Calculated properties

Within PBE0, alpha-AlLiO2 is found to have a calculated minimum direct energy gap of 9.33 eV, a D_calc of 3.43 g/cc and a decomposition energy (negative if stable) of -82 meV atom⁻¹. In the lab, it shows a density of 3.41 g/cm³ (α).

β-SO3 [P21/c] was studied in DFT-HSE06, where its calculated minimum direct energy gap equals 7.64 eV.

Mg4CdTe5 [I-4] was studied in DFT-HSE06, where its calculated minimum direct energy gap equals 2.95 eV and its calculated band-gap energy (incl. SOC) equals 2.66 eV.

Within r²SCAN+U, La2Ni2O5 [C2/c] is found to have a calculated minimum direct energy gap of 2.43 eV.

BaSrSn2Se4 [P2] was studied in DFT-HSE06, where its calculated minimum direct energy gap equals 2.10 eV and its calculated band-gap energy (incl. SOC) equals 1.97 eV.

InS [Pnnm] was studied in DFT-HSE06, where its calculated minimum direct energy gap equals 2.55 eV. In the lab, InS (Pnnm) shows a smallest direct gap of 2.45 eV (single crystal, 290 K, electroreflectance).

Within DFT-HSE06, LiReO4 [Cmcm] is found to have a calculated minimum direct energy gap of 5.54 eV.

CuAg2PSe4 [I-4] was studied in DFT-HSE06, where its calculated minimum direct energy gap equals 1.41 eV, its calculated band-gap energy (incl. SOC) equals 1.34 eV, its D_calc equals 5.49 g/cc and its decomposition energy (negative if stable) equals 9 meV atom⁻¹.

Within DFT-HSE06, MgCs2Cl4 [Pnma] is found to have a calculated minimum direct energy gap of 6.51 eV.

rock salt MgS [Fm-3m] was studied in DFT-HSE06, where its calculated minimum direct energy gap equals 4.86 eV.

ordered CdSe0.5S0.5 [I41/amd] was studied in DFT-HSE06, where its calculated minimum direct energy gap equals 1.51 eV and its calculated band-gap energy (incl. SOC) equals 0.64 eV.

Rb3Mg2Cl7 [I4/mmm] was studied in DFT-HSE06, where its calculated minimum direct energy gap equals 6.48 eV.

Ag3BF4Te [P-43m] was studied in r²SCAN+rVV10, where its calculated minimum direct energy gap equals 3.24 eV.

Within r²SCAN+rVV10, Mg3K2Cl8 [R-3m] is found to have a calculated minimum direct energy gap of 5.65 eV.

ScMg2SbN4 [P2/c] was studied in DFT-HSE06, where its calculated minimum direct energy gap equals 3.59 eV and its calculated band-gap energy (incl. SOC) equals 3.60 eV.

Within DFT-HSE06, CsRbIn2F6 [Pc] is found to have a calculated minimum direct energy gap of 4.77 eV and a calculated band-gap energy (incl. SOC) of 4.70 eV.

kesterite ZnAg2SiSe4 was studied in DFT-HSE06, where its calculated minimum direct energy gap equals 1.98 eV and its calculated band-gap energy (incl. SOC) equals 1.92 eV.

Within DFT-HSE06, Zr3Y6O13Cl2F2 [R-3m] is found to have a calculated minimum direct energy gap of 3.89 eV.

Cs2GeTe3 [C2/m] was studied in DFT-HSE06, where its calculated minimum direct energy gap equals 1.04 eV and its calculated band-gap energy (incl. SOC) equals 1.00 eV.

CsAsSe6 [Pmn21] was studied in r²SCAN+rVV10, where its calculated minimum direct energy gap equals 1.14 eV.

BiRb3S3 [P213] was studied in DFT-HSE06, where its calculated minimum direct energy gap equals 3.42 eV and its calculated band-gap energy (incl. SOC) equals 3.11 eV.

Within DFT-HSE06, cubic SrTiO3 [Pm-3m] is found to have a calculated minimum direct energy gap of 3.73 eV, a calculated band-gap energy (incl. SOC) of 3.34 eV, a D_calc of 5.16 g/cc and a decomposition energy (negative if stable) of -35 meV atom⁻¹. Experiment gives it a smallest direct gap of 3.77 eV (cubic perovskite, single crystal, 300 K, spectroscopic ellipsometry), a band gap of 3.2 eV (bulk) and a density of 5.122 g/cm³ (293 K).

TlYO2 [R-3m] was studied in DFT-HSE06, where its calculated minimum direct energy gap equals 2.42 eV.

Within DFT-HSE06, AgMg2AlTe4 [I-42m] is found to have a calculated minimum direct energy gap of 2.68 eV.